Calculated properties

Within r2SCAN+rVV10, the RuSe2(100)/CaSe(100) interface is found to have an ideal work of separation of 0.870 J m-2, a shortest nearest-neighbour distance across the interface of 2.85 Å and an interface dipole potential step ΔV of 1.16 eV. Within r2SCAN+rVV10 with HSE06 band edges, PbS(110) on top of BaBiO3(010), lattice match 3 is found to have a valence band offset ΔEv (positive if lower in BaBiO3) of 0.539 eV and a conduction band offset ΔEc (positive if lower in BaBiO3) of 0.394 eV. Pb in contact with InAs(100) was studied in r2SCAN meta-GGA, where its energy per unit interface area equals 0.465 J m-2. the GaP0.0625As0.9375/Al0.1875Ga0.8125As0.125P0.875 heterojunction grown on GaAs(001) was studied in HSE06 + spin-orbit coupling, where its conduction band offset ΔEc (positive if lower in GaP0.0625As0.9375) equals 0.00777 eV, its valence band offset ΔEv (positive if lower in Al0.1875Ga0.8125As0.125P0.875) equals 0.331 eV, its calculated bandgap of GaP0.0625As0.9375 equals 1.35 eV and its calculated bandgap of Al0.1875Ga0.8125As0.125P0.875 equals 1.69 eV. Within r2SCAN+rVV10 with HSE06 band edges, I41/a CaWO4(001) on Pnma BaCO3(101) is found to have a valence band offset ΔEv (positive if lower in BaCO3) of -0.287 eV and a conduction band offset ΔEc (positive if lower in BaCO3) of -0.971 eV. Within r2SCAN+rVV10, the Pt(110)/MnIr(110) interface is found to have an ideal work of separation of 4.53 J m-2, a shortest nearest-neighbour distance across the interface of 2.34 Å and a work function of Pt minus that of MnIr of 0.628 eV. Within r2SCAN+rVV10, the Na3Sb(0001)/SrSi6N8(010) interface is found to have an ideal work of separation of 0.820 J m-2, a shortest nearest-neighbour distance across the interface of 2.25 Å and an interface dipole potential step ΔV of -2.26 eV. Within r2SCAN with HSE06 band edges, a-ZrO2 covered by Be3Hf (remark: a learned potential made the glass; doubtful) is found to have a p-type barrier height of 4.24 eV. Within HSE06 + spin-orbit coupling, CdS0.1875Se0.8125/In0.6875Ga0.3125P0.5Sb0.5 on GaSb(110) is found to have a valence band offset ΔEv (positive if lower in In0.6875Ga0.3125P0.5Sb0.5) of -1.10 eV, a calculated bandgap of CdS0.1875Se0.8125 of 1.44 eV and a calculated bandgap of In0.6875Ga0.3125P0.5Sb0.5 of 0.565 eV. VH2(110) on AgAlO2(10-10) was studied in r2SCAN+rVV10 with HSE06 band edges (remark: this method failed a lab check: a barrier's change between two metals on one substrate), where its n-type barrier height equals 1.01 eV and its p-type barrier height equals 1.87 eV. Within r2SCAN+rVV10, ML SnSe supported on HfN(100) (remark: the sheet didn't stay whole) is found to have a work per unit area to rigidly separate the interface of 1.62 J m-2, an interlayer distance of 2.81 Å, a WF of the contact of 2.28 eV and a change in vacuum level upon adsorption of the 2D material of 1.08 eV. the MgTe0.6875Se0.3125/MgTe heterojunction grown on MgTe0.6875Se0.3125(001) was studied in HSE06 + spin-orbit coupling, where its conduction band offset ΔEc (positive if lower in MgTe0.6875Se0.3125) equals 0.364 eV, its valence band offset ΔEv (positive if lower in MgTe) equals -0.151 eV, its calculated bandgap of MgTe0.6875Se0.3125 equals 2.81 eV and its calculated bandgap of MgTe equals 3.02 eV. P4/nmm NdOBr(001) on Fd-3m Ge(100) was studied in r2SCAN+rVV10 with HSE06 band edges (remark: 4f levels left out), where its valence band offset ΔEv (positive if lower in Ge) equals -2.46 eV and its conduction band offset ΔEc (positive if lower in Ge) equals 2.36 eV. Within r2SCAN+rVV10, the PtCoO2(0001)/CaS(100) interface (remark: this method failed a lab check: work of separation) is found to have an ideal work of separation of 2.16 J m-2. the SrWO4(001)/SrO(100) interface was studied in r2SCAN+rVV10, where its ideal work of separation equals 0.785 J m-2, its shortest nearest-neighbour distance across the interface equals 2.54 Å and its interface dipole potential step ΔV equals 1.61 eV. Within r2SCAN+rVV10 with HSE06 band edges, R-3m RbHoS2(10-14) on Fm-3m PbS(110) (remark: 4f levels left out) is found to have a valence band offset ΔEv (positive if lower in PbS) of -1.27 eV and a conduction band offset ΔEc (positive if lower in PbS) of 1.44 eV. the SiTe2(0001)/In2Ge2O7(010) interface was studied in r2SCAN+rVV10 (remark: this method failed a lab check: work of separation), where its ideal work of separation equals 0.516 J m-2. P-3m1 NiTe2(0001) on P2/c YTaO4(010) was studied in r2SCAN+rVV10 (remark: this method failed a lab check: work of separation), where its ideal work of separation equals 0.366 J m-2. Within r2SCAN+rVV10 with HSE06 band edges, Ba2ZrO4(001) on top of MgF2(100), lattice match 2 is found to have a valence band offset ΔEv (positive if lower in MgF2) of 4.41 eV and a conduction band offset ΔEc (positive if lower in MgF2) of -0.615 eV. When Sb (amorphous, IV explosive) is measured, the formation enthalpy is 2.54 kcal/mol (298 K). gray antimony (Sb) was studied in r2SCAN+rVV10, where its formation enthalpy equals 0.00 eV atom⁻¹. As measured, TaON (C2/m) has a volume of 13.51 Å³/atom (diffraction). Within r2SCAN meta-GGA, monoclinic TaON in C2/m is found to have a volume per atom of 13.5 A^3/atom. NaCl(110) on top of Sr2B2O5(001) was studied in r2SCAN+rVV10 with HSE06 band edges, where its valence band offset ΔEv (positive if lower in Sr2B2O5) equals -1.32 eV and its conduction band offset ΔEc (positive if lower in Sr2B2O5) equals -0.804 eV. the Cu3Au(111)/Cu(111) interface, lattice match 2 was studied in r2SCAN+rVV10, where its ideal work of separation equals 3.48 J m-2, its shortest nearest-neighbour distance across the interface equals 2.53 Å and its work function of Cu3Au minus that of Cu equals 0.249 eV. Within r2SCAN+rVV10, the AlB2(10-12)/ZnRh2O4(100) interface, lattice match 2 (remark: this method failed a lab check: work of separation) is found to have an ideal work of separation of 5.75 J m-2. the CoGa3(001)/Ir(100) interface was studied in r2SCAN+rVV10, where its ideal work of separation equals 5.12 J m-2, its shortest nearest-neighbour distance across the interface equals 2.50 Å and its work function of CoGa3 minus that of Ir equals -1.56 eV. Within r2SCAN+rVV10, the Cu(110)/InGaP2(100) [zincblende (110)] interface, lattice match 2 is found to have a shortest nearest-neighbour distance across the interface of 2.23 Å and an interface dipole potential step ΔV of -0.440 eV. the PtSb(10-11)/YF3(010) interface was studied in r2SCAN+rVV10, where its shortest nearest-neighbour distance across the interface equals 2.52 Å and its interface dipole potential step ΔV equals 0.331 eV. the Hf5Te4(100)/hexagonal BN(0001) interface was studied in r2SCAN+rVV10 (remark: this method failed a lab check: work of separation), where its ideal work of separation equals 0.198 J m-2. the Zr(10-10)/4H SiC(11-20) interface was studied in r2SCAN+rVV10 (remark: this method failed a lab check: work of separation), where its ideal work of separation equals 4.22 J m-2. HfRu(111) on Ca2AsI(0001) was studied in r2SCAN+rVV10 with HSE06 band edges (remark: this method failed a lab check: a barrier's change between two metals on one substrate), where its n-type barrier height equals 1.31 eV and its p-type barrier height equals 0.794 eV. Within r2SCAN+rVV10, the LaLuO3(100)/NaYS2(10-14) interface, lattice match 2 is found to have an ideal work of separation of 1.03 J m-2, a shortest nearest-neighbour distance across the interface of 2.16 Å and an interface dipole potential step ΔV of -0.250 eV. Within r2SCAN+rVV10, the NiAl(110)/TeO3(12-32) interface is found to have a shortest nearest-neighbour distance across the interface of 1.77 Å and an interface dipole potential step ΔV of -1.61 eV.